Calculated properties

r²SCAN+rVV10 predicts that Ga3HgMgAs3Se2 (space group #8) has a formation energy per atom of -0.57 eV per atom.
r²SCAN predicts that Au2MgI4 (space group #10) has a calculated density of 5.77 g/cc, an energy relative to competing phases of 67 meV per atom and a cohesive energy per atom of 2.45 eV per atom.
HSE predicts that ordered Sn0.1Ge0.9 (space group #119) has a calculated E_g^dir of 0.43 eV and a calculated band gap with SOC of 0.31 eV. When Sn0.1Ge0.9 (alloy, Fd-3m) is measured, the smallest direct gap is 0.53 eV (film, 59 nm, 82 K, photovoltage spectroscopy).
G0W0@r²SCAN (with r²SCAN's spin-orbit coupling added) predicts that BeBaH2F2 (space group #62) has a calculated min. direct gap (G0W0, incl. SOC) of 7.31 eV and a calculated difference between the direct and fundamental band gaps (G0W0+SOC) of 0.00 eV.
r²SCAN predicts that AuGe6P6 (space group #12) has a calculated bandgap of 0.00 eV.
a hydrogen-like model (on r²SCAN's band mass) predicts that a Si_Al center in AlInCdGeP4 (space group #82) (remark: a hydrogen-like estimate) has a donor ionisation energy (E_C − E_D) of 0.02 eV and a min(E_T − E_V, E_C − E_T) for the deepest defect level of 0.02 eV.
RPBE gives the (0001) surface of Cu6BN (space group #164) (slab: large) a RPBE adsorption energy of O of 3.80 eV, an OOH adsorption energy (RPBE) of 5.25 eV and an O adsorption energy minus OOH adsorption energy (RPBE) of -1.45 eV.
r²SCAN gives C49-titanium disilicide a magnetic moment per atom of 0.00 μB per atom.
HSE predicts that ZnMg2O3 (space group #164) has a mean atomic volume of 9.4 A^3/atom.
r²SCAN predicts that the (102) surface of PbPt2Er2Sm3 (space group #121) has a surface energy γ of 1.05 J/m2.
HSE predicts that KSb5S8 (space group Pc) has a calculated E_g^dir of 2.22 eV. When it is measured, the optical gap is 1.82 eV (crystalline).
the study of a defect in DD-RSH-CAM (with r²SCAN+rVV10's lattice and size correction) predicts that As vacancy in K2SiAs2 (space group Ibam) has a DD-RSH-CAM donor ionization energy of 0.98 eV, a DD-RSH-CAM acceptor transition level of the defect relative to the valence band maximum of 1.36 eV and a DD-RSH-CAM depth of the As vacancy's deepest charge transition level from the nearer of the VBM and CBM of 0.98 eV.
r²SCANh gives IrIn15La15TlO48 (space group #1) a calculated bandgap of 1.61 eV.
r²SCAN predicts that the (110) surface of Ga5Bi3O12 (space group #230) has a surface energy γ of 1.28 J/m2.
r²SCAN+rVV10 gives Ge9Se16F4 (space group I-4) a calculated bandgap of 1.97 eV.
r²SCAN predicts that the (0001) surface of CoMo3Ti4 (space group #166) has a surface energy γ of 2.34 J/m2.